Calculated properties

Task: estimate the PET-OMAD-S (machine-learned potential) result for CaSnNP (R3m) (remark: without LO-TO splitting).
Answer: highest Γ-point phonon frequency 390 cm-1

Task: estimate the GFN1-xTB (tight binding) result for CuPt-ordered Ga0.5Al0.5As (R3m) (uniaxial strain ε = -1.5% along [0001]) (remark: without LO-TO splitting).
Answer: highest Γ-point phonon frequency 331 cm-1

Task: estimate the PBE+D3(BJ) result for In2GaSb3 (Imm2) (remark: without LO-TO splitting).
Answer: highest Γ-point phonon frequency 228 cm-1

Q: What does DFT-PBEsol give for alpha-BiBO (uniaxially strained by -2.4% along [001], zero transverse strain) (remark: without LO-TO splitting)?
A: The highest Γ-point phonon frequency is 1477 cm-1.
Measurements on unstrained BiB3O6 (C2) find a highest zone-centre phonon of 1484 cm⁻¹ (single crystal, 300 K, polarized infrared reflectivity).

Q: What does DFT-PBE give for ordered SnZr0.5Ti0.5O3 (Amm2) (remark: without LO-TO splitting)?
A: The highest Γ-point phonon frequency is 692 cm-1.

Q: What does PET-OMat-S (machine-learned potential) give for GaAsP2Se6 (P21) (remark: without LO-TO splitting)?
A: The highest Γ-point phonon frequency is 465 cm-1.

Task: estimate the DFT (LDA) result for ScSbSe2Te (R3m) (remark: without LO-TO splitting).
Answer: highest Γ-point phonon frequency 262 cm-1

Task: estimate the DFT-PBEsol result for B1 strontium sulphide (uniaxial strain ε = +1% along [001]) (remark: without LO-TO splitting).
Answer: highest Γ-point phonon frequency 184 cm-1
In experiments on unstrained SrS (NaCl type, Fm-3m), the zone-centre TO phonon is 194 cm⁻¹.

Task: estimate the PET-OMat-S (machine-learned potential) result for MnCo4Ni3 intermetallic (P-4m2) (remark: without LO-TO splitting).
Answer: highest Γ-point phonon frequency 270 cm-1

Task: estimate the r²SCAN+D3(BJ) result for Sc2Zr2O7 (scandium zirconium oxide) (Fd-3m) (remark: without LO-TO splitting).
Answer: highest Γ-point phonon frequency 809 cm-1

Task: estimate the SevenNet-0 (machine-learned potential) result for KScNb2O6 (potassium scandium niobium oxide) (Amm2) (remark: without LO-TO splitting).
Answer: highest Γ-point phonon frequency 651 cm-1

Q: What does PET-OMat-S (machine-learned potential) give for CrNbC2 (P4/mmm) (remark: without LO-TO splitting)?
A: The highest Γ-point phonon frequency is 615 cm-1.

Q: What does DFT (r2SCAN) give for CsCd4As3 (cesium cadmium arsenide) (P4/mmm) (remark: without LO-TO splitting)?
A: The highest Γ-point phonon frequency is 185 cm-1.

Q: What does DFT-PBE give for ScGaAl2O6 (scandium gallium aluminum oxide) (R3) (remark: without LO-TO splitting)?
A: The highest Γ-point phonon frequency is 675 cm-1.

Task: estimate the vdW-DF-C09 result for marcasite-type ruthenium diantimonide (+1.2% (001) biaxial strain) (remark: without LO-TO splitting).
Answer: highest Γ-point phonon frequency 236 cm-1

Task: estimate the DFT-PBEsol result for Na3PaF8 (sodium octafluoroprotactinate(V)) (I4/mmm) (remark: without LO-TO splitting).
Answer: highest Γ-point phonon frequency 533 cm-1